First-principles data

Formula, Symmetry, System, Functional, Calculated energy gap [eV], expt.
Au3Cu4Si, P4/mmm, -, DFT (PBEsol), 0.00, -
MnRh2Si, Fm-3m, -, TPSS, 0.00, -
HfZr2Pt2NiAl3, Ima2, -, HSE12s, 0.00, -
ZrTi3O8, Pm, -, DFT (PBEsol), 2.59, -
InCrGaF6, C2, -, HISS, 4.57, -
Ta3NbO10, Cm, -, hybrid DFT (HSE06), 3.36, -
EuCo4As3, P4/mmm, -, hybrid DFT (HSE06), 0.00, -
Ruddlesden–Popper Sr3Ti2O7, I4/mmm, -1.5% biaxial strain in the (110) plane, EV93, 2.11, "unstrained Sr3Ti2O7 (I4/mmm): optical gap 3.22 eV (taken as an indirect gap, at an unstated temperature, by photocurrent spectroscopy)"
Ag2CdSiSe2Te2, Cm, -, sX-LDA, 0.88, -
WSeS, C2/m, C2/m order with 65% unlike pairs, HSE06+D3, 1.60, "WSeS (P3m1): optical gap 1.89 eV (film, 1 layer, 4 K, reflectance contrast and photoluminescence)"
trigonal K2GeF6, -, -, HSE06@PBE, 8.46, -
MnCrB8, P2/m, -, SCAN+rVV10, 0.00, -
SrCaTe4, P4/nbm, "+1.6% strain along [110], no Poisson relaxation", HSEsol, 0.69, -
CuCoGe, P-62m, -, DFT (LDA), 0.00, -
WCo, Pmma, -, DFT (PBEsol), 0.00, -
bcc Al, -, under an applied pressure of 10 GPa, hybrid DFT (HSE06), 0.00, "Al (phase not stated) at ambient pressure: band gap 0 eV (a metal, no gap)"
C8H12O4, P-1, -, TASK, 4.04, -
La2CCl2, P-3m1, -, HSE06+D3(BJ), 1.05, -
Be2Zn3Se3Te2, R3m, -, GW (G0W0 from r2SCAN), 2.22, -
Pd5CuP, P4/mmm, -, DFT (LDA), 0.00, -
In2Al5P3As4, R3m, at 4 GPa, EV93, 1.16, -
Cs2Mg2KTlTe4, Cm, [100]–[010] shear strain: +3%, DFT (r2SCAN), 2.07, -
SnTaPt2Se8, P2/m, -, hybrid DFT (HSE06), 0.00, -
Ag5FCl4, I4/mmm, -, B3LYP, 2.14, -
Nb2SnSSe5, P3m1, -, DFT (r2SCAN), 0.00, -
Mg2BO3F, R-3c, -, hybrid DFT (HSE06), 6.18, -
AgIn3Sb3, I4mm, -, hybrid DFT (HSE06), 0.00, -
Ir8Ni3, C2/m, under an applied pressure of 7.5 GPa, rev-vdW-DF2, 0.00, -
MgSe2, P63/mmc, -, HSE03, 0.00, -
SrLi6Zn4, P-6m2, lattice parameters set to SrMg6Zn4 values, HISS, 0.00, -
orthorhombic benzene (C6H6), -, +0.75% (010) biaxial strain, DFT (LDA), 4.27, unstrained C6H6 (Pbca): band gap 7.6 eV (lower end of the quoted range of measured gaps)
Sb7PS12, Pm, -, B3LYP, 2.00, -